Q: What does DFT-r2SCAN give for NbSiP [No. 12]?
A: The volume is 16.8 Å³/atom.

Q: What does HSE06+D3 give for TiSi35C36 [No. 156]?
A: The volume is 10.1 Å³/atom.

Task: estimate the r²SCAN+rVV10 result for Sr2TeF2 [P-3m1].
Answer: volume 24.1 Å³/atom

Task: estimate the DFT-r2SCAN result for Ce4NiSb4 [I-42m].
Answer: volume 30.5 Å³/atom

Q: What does r²SCAN+rVV10 give for YPdSb [No. 62]?
A: The volume is 21.8 Å³/atom.

Task: estimate the DFT-r2SCAN result for La2FeO4 [No. 139].
Answer: volume 14.7 Å³/atom

Q: What does DFT-r2SCAN give for Ni3CdB2 [No. 12]?
A: The volume is 10.1 Å³/atom.

Task: estimate the DFT-r2SCAN result for MoSi2P4 [No. 160].
Answer: volume 19.1 Å³/atom

Task: estimate the r²SCAN+rVV10 result for KGaTe2 [No. 122].
Answer: volume 35.1 Å³/atom

Task: estimate the r²SCAN+rVV10 result for EuMg3(BF4)8 [No. 1].
Answer: volume 11.5 Å³/atom

Task: estimate the r²SCANh result for TlAl15Sn8O32 [P1].
Answer: volume 14.2 Å³/atom

Task: estimate the r²SCAN+rVV10 result for B9C2N9 [Cm].
Answer: volume 8.8 Å³/atom

Task: estimate the DFT-r2SCAN result for Nd3Cu4Ge4 [No. 71].
Answer: volume 18.8 Å³/atom

Q: What does DFT-HSE06 give for α-Ga4GeO8?
A: The volume is 10.9 Å³/atom.
In experiments on it, the volume is 10.84 Å³/atom (diffraction).

Q: What does DFT-r2SCAN give for Co3Al2Si [No. 164]?
A: The volume is 11.0 Å³/atom.

Task: estimate the DFT-r2SCAN result for Ta7N9 [No. 150].
Answer: volume 11.2 Å³/atom